Calculated properties

DFT-PBE gives Mg2SnSiN4 (#6) an alloy formation enthalpy from the P3m1 parent compounds MgSiN2 and MgSnN2 of -4.297 meV/atom.
DFT-PBE gives a neutral P-on-As antisite in InGaPAs (Pmm2) (32-atom cell, from the pure elements) (remark: doubtful: it includes the strain energy of another functional's geometry) an E_form of -0.1 eV.
r2SCAN+rVV10 gives As at the Se position (AsSe) (3-fold site) in GeSb2Se2Te2 (#160) (with 5.56% arsenic) a cell parameter a of 4.109 Å, a c of 40.74 Å, an average nearest-neighbor distance at the 3-coordinate dopant site of 2.742 Å and a per-atom volume change ΔV/V0 of -0.338 %.
DFT-PBE predicts that a (111) slab of α′-Ag3In (4.9-Å-thick slab) has a surface energy σ of 0.6 J m-2.
r2SCAN+rVV10 gives a (001) slab of AlSc2N3 (#139) (6.5-Å-thick slab) a calculated bandgap energy of 1.2 eV.
rev-vdW-DF2 predicts that CoC2N2S2 (#12) has an average volume per atom of 15 Å3/atom. Measurements on CoC2N2S2 (C2/m) find a volume of 16.55 Å³/atom (2 K, diffraction).
HSE06@PBE predicts that a (11-20) slab of HfSiC2 (#156) (8.3-Å-thick slab) has an electron affinity of 2.7 eV.
DFT-PBE gives a neutral O interstitial in Ba2CuO2Cl (R-3m) (24-atom cell, from the pure elements) (remark: doubtful: it includes the strain energy of another functional's geometry) an E_form of -0.6 eV.
DFT-PBE predicts that a neutral In monovacancy (VIn) in calcite-type InBO3 (40-atom simulation cell, with respect to the elemental phases) has an E_form of 9.0 eV.
PBE+D2 gives Nb3MoO6 (#146) an average DOS within approximately ±0.4 eV of the Fermi level of 0.587 states/eV per atom.
DFT-PBEsol predicts that the (110) surface of ZrNF (F-43m) (3.6 Å film) has an electron affinity of 2.1 eV.
PET-MAD-S 1.6+D3(BJ) (machine-learned potential) predicts that a sheet of Hf3S4Se2 (C2/m) (1 layer) has a cleavage energy of 0.3 J m-2.
DFT (LDA) gives BaSrZrSnO6 (#47) (remark: doubtful: the cell and its end members may not have kept one structure) an alloy formation enthalpy from the P4/mmm parent compounds Ba2ZrSnO6 and Sr2ZrSnO6 of 1.599 meV/atom.
DFT (r2SCAN) gives neutral In on the Sc site (InSc) (site 2 of 3) in Sc5InN6 (#10) (24-atom simulation cell, with respect to the elemental phases) an E_form of 4.8 eV.
DFT-PBEsol predicts that Zn at the Al position (ZnAl) (3-fold site) in Ga2AlN2P (#156) (site fraction 1/6) has an average DOS within approximately ±0.4 eV of the Fermi level of 0.062 states/eV per atom.
vdW-DF-cx predicts that a (10-10) slab of Ag2In3 (#164) (12.2-Å-thick slab) has a vacuum work function of 4.0 eV.
PBEsol0 gives Mn2V2O7 (C2/m) a maximum spin magnetic moment on a single atom of 3.963 Bohr magnetons. Experiment gives Mn2V2O7 (alpha, triclinic, P-1) an ordered moment of 5.19 μB (single crystal, for Mn, 4 K, single-crystal neutron diffraction refinement).
DFT (r2SCAN) gives alpha-Sr2VO4 (I4/mmm) a cell parameter a of 3.796 Å and a c of 12.70 Å. When it is measured, a = 3.835, c = 12.565 Å (tetragonal K2NiF4-type, ceramic, powder diffraction).
DFT-PBEsol predicts that MgCdZn4O6 (#146) has an average volume per atom of 12 Å3/atom.
TPSS predicts that Br substituting for Se (site 3 of 4) in a sheet of Sb3GaSe4Te2 (1 in 8) (remark: doubtful) has a vacuum work function of 4.4 eV.
DFT (r2SCAN) predicts that the (001) surface of SnGeO4 (I41/a) (8.0 Å film) has an average distance from each atom to its closest neighbor of 1.832 Å, a film thickness t from the outermost nuclear positions of 7.266 Å and a closest atom–atom distance of 1.786 Å.
DFT-PBEsol gives a (110) slab of tetrataenite (NiFe) (10.7-Å-thick slab) (remark: doubtful) an average DOS within approximately ±0.2 eV of the Fermi level of 0.969 states/eV per atom and a spin polarisation of the electronic states near the Fermi level of -50.78 %.
DFT (r2SCAN) gives the (100) surface of VRuN (I-4m2) (10.1 Å film) (remark: doubtful: it includes the strain energy of another functional's geometry) a surface energy σ of 1.6 J m-2.
DFT-PBE predicts that a (100) slab of theta-Al2O3 (#12) (11.6-Å-thick slab) has a calculated bandgap energy of 4.3 eV. As measured, bulk Al2O3 (θ, C2/m) has a band gap of 7.4 eV.